First-principles data

HfPdGa2 (Pnma), (100) surface, 13.0 Å film | r2SCAN+SOC (remark: doubtful: it includes the strain energy of another functional's geometry) | surface energy 1.9 J m⁻²
Ti3S(1 1 0) surface (No. 63), film 9.4 angstroms in thickness | DFT (PBEsol) | workfunction 3.4 eV
BaSr2Ga2Si2 (Immm), (010) surface, 12.1 Å film | HSE06 hybrid DFT | calculated electronic band gap 0.0 eV
Mg2CuAl(11-20) surface (No. 194), film 10.9 angstroms in thickness | HSEsol | workfunction 4.1 eV
Ca2BiAs (No. 123), neutral Bi self-interstitial (Bi_i), cell size N_atoms = 32 | r2SCAN meta-GGA | N(E) within ~0.4 eV of E_F 0.436 states/eV per atom
Co3NiAl3 (R3m), (11-20) surface, 4.0 Å film | r2SCAN meta-GGA (remark: doubtful) | surface energy 1.7 J m⁻²
ScCrO3 (Pnma) | r2SCAN+rVV10 (remark: not the ground state) | maximum atom-resolved spin moment 2.516 μB [expt.: ordered moment = 2.7 μB (for Cr, at 1.5 K, by neutron diffraction, on a powder)]
Pt3Ni5 (No. 123) | HSE06 hybrid DFT (remark: doubtful: it includes the strain energy of another functional's geometry) | formation energy per atom -0.2 eV per atom
ZrIr (No. 63) | r2SCAN meta-GGA | N(E) within ~0.2 eV of E_F 0.358 states/eV per atom
Ti2NiAs (No. 2), Pb-for-As substitution (PbAs), substituted fraction x = 1/8 | PET-OMat-S (machine-learned potential) | substitution energy 2.8 eV
Ta2NbN3 (No. 194), neutral N vacancy (VN) (next to 6 Ta), 48-atom cell, μ_i = μ_i(pure element) | MACE-MPA-0 (machine-learned potential) | E_form 2.6 eV
WRu6Al5 (No. 65), neutral W antisite on the Al site (WAl) (site 3 of 3), cell size N_atoms = 36 | HSE06 hybrid DFT | N(E) within ~0.4 eV of E_F 0.258 states/eV per atom
1T-ZrSe2 (P-3m1) | HSE12 | calculated electronic band gap 1.2 eV [expt.: band gap = 1.12 eV (single crystal, optical absorption)]
RuRh2Ga3 (No. 164), neutral Rh vacancy (VRh) (site 3 of 3), 36-atom cell, μ_i = μ_i(pure element) | PET-MAD-S 1.6 (machine-learned potential) | E_form 1.6 eV
BaNi4O8 (No. 166), W-for-Ni substitution (WNi) (site 1 of 2), W doping level: 25% | DFT (PBEsol) | N(E) within ~0.4 eV of E_F 0.344 states/eV per atom | DOS spin polarization near E_F 70.80 % | net spin magnetization integrated over the cell 4 μB | maximum atom-resolved spin moment 0.957 μB
KAsSeO6 (P312), (11-20) surface, 7.3 Å film | r2SCAN meta-GGA | ionization potential 7.6 eV